B3LYP predicts that Ca₇PbZn₂₄O₃₂ (space group P1, #1) has a volume of 13.6 Å³/atom.

r2SCAN+U+rVV10 gives Gd₂NiO₄ (space group I4/mmm, #139) a volume of 12.2 Å³/atom.

r2SCAN predicts that ThNb₂O₇ (space group C2/m, #12) has a volume of 12.5 Å³/atom.

r2SCAN+rVV10 predicts that KGaSb4 (space group Pnma) has a volume of 32.4 Å³/atom.

r2SCAN gives LaNbSi (space group P4/nmm, #129) (no spin) a volume of 23.2 Å³/atom.

r2SCAN gives CoIr2Te6 (space group C2/m) a volume of 23.6 Å³/atom.

r2SCAN+rVV10 predicts that Ca₂Ag₅Zn₅ (space group Pmmm, #47) has a volume of 18.5 Å³/atom.

r2SCAN+rVV10 predicts that GdSiCl (space group P-3m1, #164) has a volume of 23.1 Å³/atom.

r2SCAN+rVV10 gives Hg2CdTeSe2 (space group Cmc21) a volume of 30.7 Å³/atom.

r2SCANh predicts that BiScSe₃ (space group P2₁/m, #11) has a volume of 28.1 Å³/atom.

r2SCAN predicts that half-Heusler ZrNiSn (space group F-43m) has a volume of 19.1 Å³/atom. Experimentally, ZrNiSn (F-43m) has a volume of 19.04 Å³/atom (diffraction).

r2SCAN+rVV10 predicts that Bi₈Ge₇RuTe₂₀ (space group Cm, #8) has a volume of 30.7 Å³/atom.

r2SCAN predicts that Y₇Cu₃Te₁₂ (space group P1, #1) has a volume of 31.3 Å³/atom.

r2SCAN gives Cs₂ZrO(P₂O₇) (space group Pnma, #62) a volume of 19.7 Å³/atom.

r2SCAN predicts that Ti₂₇BC₂₇ (space group P3m1, #156) (no spin) has a volume of 10.1 Å³/atom.

r2SCAN gives Ba₂MnO₃ (space group C2/c, #15) a volume of 17.4 Å³/atom. In experiments on Ba2MnO3 (Cc), the volume is 17.88 Å³/atom (diffraction).